Ni₇Co₂Fe₂Cu [P-4m2, No. 115] / DFT-PBEsol / V/N: 10.6 Å³ per atom
chalcopyrite ZnSiAs₂, -3% (100) biaxial strain / DFT-PBEsol / V/N: 20.6 Å³ per atom
PtCo₂Nb [P4/mmm, No. 123] / DFT-PBEsol / DOS within ~0.2 eV of EF: 0.542 states/eV per atom / average Fermi velocity: 3.058 10⁵ m/s / spin polarization ratio near the Fermi energy: -33.90 % / maximum spin magnetic moment on a single atom: 0.450 Bohr magnetons
NiBr₂, atomically thin sheet / DFT-HSE06 / theoretical VBM–CBM gap: 3.35 eV
Al₁₁PtTa₄ [C222, No. 21] / DFT-PBE / V/N: 15.9 Å³ per atom
cubic PbHfO3 [Pm-3m] / DFT-PBE / Poisson's ratio (Hill): 0.277 / longitudinal sound speed in the polycrystalline material: 5.271 km/s / transverse acoustic velocity vT in polycrystalline form: 2.927 km/s / elastic Debye temperature θD: 399.5 K
MoCr₂ZrN₄ [P3m1, No. 156] / DFT-r2SCAN (remark: not the ground state) / heat of formation: -0.80 eV/atom
wurtzite CdS [P6₃mc, No. 186], +2.4% biaxial (0001) strain at constant perpendicular cell length / WC / theoretical VBM–CBM gap: 0.96 eV [measured: unstrained CdS (greenockite, P63mc): band gap = 2.4 eV]
ordered PbS₀.₅Se₀.₅ [R-3m, No. 166], +3% (11-20) biaxial strain / PET-OMAD-S (machine-learned potential) / lowest zone-center optical phonon frequency (negative if imaginary): -35.97 cm^-1
In₃AuNi₂ [Cmmm, No. 65], -1% uniaxial strain parallel to [010] / PET-OMat-S (machine-learned potential) / V/N: 19.2 Å³ per atom
ordered In₀.₇₅Ga₀.₂₅N [Pm, No. 6], shear strain of +3.6% between the [010] and [100] directions / PBEsol0 / theoretical direct band gap: 1.661 eV
NiAgP₂O₇ [Cc, No. 9] / PBE+U / heat of formation: -1.98 eV/atom
CuAuRb₆O₂ [P-6m2, No. 187] / PBE0 / theoretical VBM–CBM gap: 2.68 eV
PdNi3Ge2Si2 [Pm], +1.6% biaxial strain in the (100) plane / DFT-r2SCAN / DOS within ~0.2 eV of EF: 0.281 states/eV per atom
Co₂RhTa [P4/mmm, No. 123], +0.75% (100) biaxial strain / r2SCAN+rVV10 / DOS within ~0.2 eV of EF: 0.660 states/eV per atom / average Fermi velocity: 3.464 10⁵ m/s
SrB₂MnO₆ [R-3, No. 148] / DFT-r2SCAN / maximum spin magnetic moment on a single atom: 2.940 Bohr magnetons
Ta3SiC4 [P-43m] / DFT (LDA) / DOS within ~0.2 eV of EF: 0.520 states/eV per atom
PbO, sheet / HSE03 / theoretical VBM–CBM gap: 3.22 eV
tetragonal BaTiO3 [P4mm], +0.8% uniaxial strain along [001] / DFT-PBE (remark: doubtful) / hole eff. mass (directional harmonic avg.): 1.248 m_0
HfNbTa₄C₄ [C2/m, No. 12] / PET-OMat-S (machine-learned potential) (remark: without LO-TO splitting) / ω_max(Γ): 668 cm^-1
Mg₂PBr [P-6m2, No. 187], shear strain of +4.5% between the [1-100] and [11-20] directions / DFT-PBE / electron effective mass: 0.29 m_0
Cr₂MnO₄ [I4₁md, No. 109], +1.5% (100) biaxial strain / DFT-PBEsol / net spin moment: 0.00 μ_B/atom [measured: unstrained Cr2MnO4 (phase not stated): saturation moment per atom = 0.171 μB (4.2 K, measured at 10 kOe)]
VSeTe [P-6m2], on the lattice of MoSeTe / rev-vdW-DF2 / DOS within ~0.2 eV of EF: 0.660 states/eV per atom / spin polarization ratio near the Fermi energy: -23.61 % / maximum spin magnetic moment on a single atom: 0.859 Bohr magnetons
Co4HfZrNi4 [Cmmm], on the lattice of Co4HfZrSi4 / DFT-PBE / theoretical VBM–CBM gap: 0.00 eV
NiCoIrMo [Pmmm, No. 47], shear strain of +3% between the [100] and [001] directions / DFT-PBE / DOS within ~0.2 eV of EF: 1.098 states/eV per atom / average Fermi velocity: 2.433 10⁵ m/s
NiRuSi [F-43m, No. 216] / DFT-PBE / lowest zone-center optical phonon frequency (negative if imaginary): 209.1 cm^-1
HfSiC₂ [P6₃mc, No. 186] / SevenNet-l3i5 (machine-learned potential) / G_Hill: 53.59 GPa / Young's modulus (Voigt–Reuss–Hill average): 145.0 GPa / stiffness matrix element C11: 269.7 GPa / stiffness matrix element C12: 119.4 GPa / stiffness matrix element C13: 107.8 GPa / stiffness matrix element C33: 268.9 GPa
S [P3221] / PET-OMat-S (machine-learned potential) (remark: without LO-TO splitting) / ω_max(Γ): 487 cm^-1 [measured: S (orthorhombic S8, Fddd): highest zone-centre phonon = 470 cm⁻¹ (powder, Raman)]
ordered Sc₀.₂₅Ga₀.₅Al₀.₂₅N [P3m1, No. 156] / PET-OMAD-S (machine-learned potential) (remark: without LO-TO splitting) / ω_max(Γ): 760 cm^-1
BN, atomically thin sheet / r2SCAN+D3(BJ)-ATM / mean 2D Young's modulus: 291.2 N/m
GeGa₂Se₂Te₂ [I-4m2, No. 119], with the lattice vectors of GeSb₂Se₂Te₂ / DFT-r2SCAN / DOS within ~0.2 eV of EF: 0.460 states/eV per atom
RuCo3Si4 [R3], -1% biaxial strain in the (0001) plane / MACE-MPA-0 (machine-learned potential) / strain energy: 2.961 meV/atom / mean in-plane stress (negative in compression): -4.218 GPa